Computed values

VW3O8 (Immm) | DFT-r2SCAN | lattice constant a 5.652 Å | lattice constant b 6.816 Å | lattice constant c 6.856 Å | density 9.185 g/cm³ | mean distance to the nearest neighbour 1.960 Å | shortest distance from W to its first shell of neighbours 1.961 Å
gold trichloride (P2$_{1}$/c) | r²SCAN+D3(BJ) | lattice constant a 6.458 Å | lattice constant c 6.328 Å | density 4.864 g/cm³ | mean distance to the nearest neighbour 2.283 Å | β of the conventional cell 112.6 ° | shortest distance from Cl to its first shell of neighbours 2.258 Å [lab value: a = 6.57, b = 11.04, c = 6.44 Å (X-ray cell quoted from Acta Cryst. 11, on the paper's own axes), density 4.67 g/cm³]